DFT results

- Ag3SbBr2Cl6 [C2/m, no. 12]: r2SCAN+rVV10 volume per atom 25 Å3/atom
- Sc3IrO [Pm-3m]: r2SCAN meta-GGA volume per atom 16 Å3/atom
- starovaite (V3Cu5KO13): r2SCAN+U volume per atom 12 Å3/atom; vs expt.: volume = 12.09 Å³/atom (diffraction)
- Sc3Mn2RhGe3 [Amm2]: r2SCAN meta-GGA volume per atom 17 Å3/atom
- C6H2Cl3OTl [C2/c, no. 15]: r2SCAN+rVV10 volume per atom 15 Å3/atom; vs expt.: volume = 15.62 Å³/atom (100 K, diffraction)
- RaGa(BO3)F2 [P63/m]: r2SCAN meta-GGA volume per atom 13 Å3/atom
- YbUP2O8 [C2, no. 5]: r2SCAN+U volume per atom 13 Å3/atom
- CuFe4Zr [F-43m, no. 216]: r2SCAN meta-GGA volume per atom 14 Å3/atom
- HgH2F4 [Fddd, no. 70]: r2SCAN meta-GGA volume per atom 11 Å3/atom
- Pd2AgSi4 [R-3m]: r2SCAN meta-GGA volume per atom 17 Å3/atom
- Pd3Li4Si [R32, no. 155]: r2SCAN meta-GGA volume per atom 14 Å3/atom
- InAgMg [P-6m2, no. 187]: r2SCAN meta-GGA volume per atom 21 Å3/atom